First-principles data

* cadmium aluminum oxide (CdAl2O4) (P-42m): TM E_f -2.4 eV/atom [measured: CdAl2O4 (phase not stated): formation enthalpy = -1919 kJ/mol (298 K)]
* Mo2 N4 Na8 O3 S1 (P1), external pressure of 7.5 GPa: r2SCAN meta-GGA cell volume per atom 14 Å^3/atom
* trinickel tetraselenide (Ni3Se4) (Fd-3m), (001) biaxial strain, ε = +1%: OFR2 N(E) within ~0.4 eV of EF 0.646 states/eV per atom
* Hf2Br5Cl (Amm2): rVV10 cell volume per atom 29 Å^3/atom
* Cu3 Ni1 Ru1 (Imm2), sheared by +3.38% between the [010] and [100] axes: HSE06 hybrid DFT calculated band gap 0.0 eV
* Al3 Cu1 Ni4 (P4/mmm): r2SCAN meta-GGA N(E) within ~0.2 eV of EF 0.499 states/eV per atom
* Bi1 Pt3 Sb2 (Cmcm): r2SCAN+rVV10+SOC (remark: doubtful: it includes the strain energy of another functional's geometry) E_f -0.3 eV/atom
* C1 Ge2 Sn3 (P-4m2): MACE-MPA-0 (machine-learned potential) GH 28.03 GPa, aggregate Young's modulus Y (VRH) 74.29 GPa, single-crystal elastic constant C11 109.8 GPa, single-crystal elastic constant C12 40.11 GPa, single-crystal elastic constant C13 58.75 GPa, single-crystal elastic constant C33 104.0 GPa
* carbon dioxide (CO2) (P42/mnm), external pressure of 1.5 GPa: HSE06+D3 cell volume per atom 13 Å^3/atom [measured: CO2 (Pa-3) at ambient pressure: volume = 14.82 Å³/atom (150 K, diffraction)]
* Mo1 Nb2 Re1 Se8 (P3m1), (0001) biaxial strain, ε = -2%: r2SCAN+rVV10 a-axis length 3.340 Å, c-axis length 25.75 Å, density ρ 7.341 g/cm3, average nearest-neighbor distance ⟨dNN⟩ 2.544 Å, smallest first-neighbour distance of molybdenum 2.533 Å, longest center-to-vertex distance in the Mo coordination polyhedron 2.538 Å
* barium fluorotitanate (BaTiF6) (R-3m): r2SCAN meta-GGA E_f -4.0 eV/atom
* cubic CsPbBr3 (Pm-3m), +0.5% uniaxial strain along [110]: DFT-LDA harmonic mean of the directional hole effective masses 0.106 m0, strain energy Es 0.039 meV/atom, σ (uniaxial, tension positive) 0.063 GPa [measured: unstrained CsPbBr3 (Pnma): hole mass = 0.24 m_e (single crystal, angle-resolved photoelectron spectroscopy)]
* S2 Se4 Sn3 Te2 Ti1 (P3m1), using the TiMo3S2Se4Te2 cell parameters: PBEsol+DMFT highest long-lived on-site d-electron moment in the paramagnetic (PM) phase 0.300 μ_B, maximum instantaneous local moment of a d shell 1.667 μ_B, quasiparticle mass renormalization 1.080
* chalcopyrite AGS, (110) biaxial strain, ε = +1.6%: r2SCAN meta-GGA electron effective mass 0.17 m0
* Hg1 Mn1 Zn3 Zr1 (R3m), +1.6% [0001] uniaxial strain: PET-OMat-S (machine-learned potential) cell volume per atom 17 Å^3/atom
* A15 V3Ge (Pm-3n), +0.5% [110] uniaxial strain: DFT (PBEsol) N(E) within ~0.2 eV of EF 1.545 states/eV per atom, strain energy Es -0.087 meV/atom, σ (uniaxial, tension positive) 0.319 GPa